First-principles data

Within r2SCAN, PbHgF4 (space group P4/mmm) is found to have a bulk modulus of 89 GPa.
Within r2SCAN, LiZnPS4 (space group I41) is found to have a bulk modulus of 32 GPa.
Within r2SCAN, CsBaAg4 (space group P6/mmm) (no spin) is found to have a bulk modulus of 25 GPa.
TlAuS2 (space group C2/c) was studied in r²SCAN+rVV10, where its bulk modulus equals 26 GPa.
Within r2SCAN, ScMgTl (space group Cmmm) is found to have a bulk modulus of 59 GPa.
Within r2SCAN, LaClF2 (space group Cmcm) is found to have a bulk modulus of 59 GPa.
Mg7O6(OH)2 (space group I4/mmm) was studied in r2SCAN, where its bulk modulus equals 139 GPa.
AlB3O6 (space group P-31m) was studied in r²SCAN+rVV10, where its bulk modulus equals 119 GPa.
BaTaNbO6 (space group P312) was studied in r2SCAN, where its bulk modulus equals 95 GPa.
NaPtCd2 (space group Fm-3m) was studied in r2SCAN, where its bulk modulus equals 82 GPa.
CePtSb (space group P63mc) was studied in r2SCAN, where its bulk modulus equals 88 GPa.
FeTcO4 (space group C2/m) was studied in r²SCAN+U, where its bulk modulus equals 212 GPa.
CrO(OH) (space group R3m) was studied in r2SCAN, where its bulk modulus equals 124 GPa. In the lab, CrO(OH) (Pmn21) shows a bulk modulus of 191 GPa (300 K, synchrotron X-ray diffraction to 6.2 GPa).
Within r2SCAN, TlTa(BO3)2 (space group R-3c) is found to have a bulk modulus of 61 GPa.
CrVO4-type AlPO4 was studied in r2SCAN, where its bulk modulus equals 135 GPa. Measurements on it find a bulk modulus of 118 GPa.
LaAuCdAs2 (space group P2/m) was studied in r²SCAN+rVV10, where its bulk modulus equals 69 GPa.
Gd2O2(CN2) (space group P-3m1) was studied in PBE, where its bulk modulus equals 112 GPa.
Within r2SCAN, V2FeB2H (space group P4/mbm) is found to have a bulk modulus of 257 GPa.
Within r²SCAN+rVV10, BaSn(BO3)2 (space group R-3) is found to have a bulk modulus of 111 GPa.
spinel Sn3N4 (space group Fd-3m) was studied in PBE, where its bulk modulus equals 160 GPa. As measured, it has a bulk modulus of 149 GPa (γ, spinel, equation of state).
Mo7B2C3 (space group C2/m) was studied in r2SCAN, where its bulk modulus equals 316 GPa.
GdTi2B6 (space group Pmma) was studied in PBE, where its bulk modulus equals 206 GPa.
Within PBE, CaB6 (space group Pm-3m) is found to have a bulk modulus of 150 GPa. Experiment gives it a bulk modulus of 170 GPa (powder, synchrotron XRD in a diamond anvil cell at room temperature).
Within r2SCAN, Li2PtO2 (space group Immm) (spin-unpolarized) is found to have a bulk modulus of 103 GPa.